tetragonal ordered Mg<sub>0.25</sub>Zn<sub>0.75</sub>S in I-42m, tetragonal; r2SCAN+rVV10; atomic volume 20.1 A^3/atom
monoclinic F7 Pa1 Rb2 in C2/c, monoclinic, (10-1) face; r²SCAN; ionisation energy 8.03 eV
orthorhombic Si1 Tc2 in Pnma, orthorhombic, spin-orbit: if heavy; anisotropic Eliashberg theory in r2SCAN; superconducting transition temperature from anisotropic Eliashberg theory in r2SCAN, including any correction for spin-orbit coupling 7.2 K
dmitryivanovite (CaAl<sub>2</sub>O<sub>4</sub>), (010) face; r²SCAN; surface formation energy 1.54 J m-2
hexagonal Ge3 La1 Mo1 in P6<sub>3</sub>/mmc, hexagonal; r²SCAN; modulus of rigidity (G) 75 GPa; modulus of elasticity 186 GPa
Cu3N in Pm-3m; HSE06; calculated minimum vertical gap between the valence and conduction bands 1.61 eV [experiment: Cu3N (Pm-3m): smallest direct gap 1.9 eV (direct Tauc gap, N-rich film sputtered in N2+Ar at 5.0 Pa, surface oxidised, transmission)]
tetragonal Ba1 F1 Nb4 O5 in P4/mmm, tetragonal; r²SCAN; calculated energy gap 0.00 eV
monoclinic Ca2 Mn1 O6 W1 in P2<sub>1</sub>/c, monoclinic; r2SCAN+U; maximum local magnetic moment 4.20 μ_B; net magnetization 0.00 T; energy gain of the FM state over the most stable alternative spin configuration -7 meV per magnetic atom [experiment: ordered moment 4.91 μB (for Mn, 1.9 K, neutron powder diffraction)]
orthorhombic N6 W1 Zr3 in Cmc2<sub>1</sub>, orthorhombic; r2SCAN+rVV10; atomic volume 12.4 A^3/atom
orthorhombic Al8 Ce1 Fe2 in Pbam, orthorhombic; r²SCAN; net magnetic moment μ 0.00 μB per atom
orthorhombic Co2 In1 Nd2 in Cmmm, orthorhombic; r²SCAN; modulus of rigidity (G) 33 GPa; modulus of elasticity 85 GPa
rhombohedral Mo1 V6 in R-3, rhombohedral; r²SCAN; lowest principal value of ρ<sub>e</sub>-ph at room temperature from r2SCAN with any correction for spin-orbit interaction 31.40 μΩ·cm
tetragonal Cd4 Cs1 P3 in P4/mmm, tetragonal; Boltzmann equation in r2SCAN+rVV10; proportion of κ<sub>L</sub> due to wave-like phonon tunnelling at room temperature (Boltzmann equation, r2SCAN) 8.50 %; ratio of largest to smallest principal lattice thermal conductivity at room temperature from the phonon Boltzmann equation at the r²SCAN level 2.80; κ<sub>lat</sub> along the lowest-conductivity axis (T = 300 K, BTE, r²SCAN) 0.64 W/m·K; mean relative phonon linewidth at room temperature (BTE, r2SCAN) 4.38 %; κ<sub>l</sub>,avg (300 K, phonon BTE, r2SCAN) 1.40 W/m·K
monoclinic O7 Si2 Ti2 in C2/m, monoclinic; HSE06, on the structure from r2SCAN+rVV10, of the electrons alone, at long wavelengths; double refraction 0.074; n 1.844
La3WO6(BO3) in P63; HSE06; calculated energy gap 4.96 eV
chalcopyrite MgSiP2 in I-42d; AMSET without the carriers' screening of phonons (r2SCAN's bands fitted to HSE06's, with spin-orbit coupling); p-type carrier mobility at 600 K computed with AMSET 30 cm²/(V s); peak thermoelectric power factor (PF) for holes calculated with AMSET at 600 K 19.5 μW/(cm K²); AMSET-predicted Seebeck coefficient α at n<sub>h</sub> = 10¹⁹ cm⁻³ and T = 600 K 397 μV/K; peak p-type ZT at 600 K with an assumed lattice thermal conductivity 0.61; AMSET-calculated p-type mobility at 600 K along the axis with the second-highest mobility 27 cm²/(V s); polar optical phonon scattering rate of holes in the pure crystal at 600 K 67.5 per ps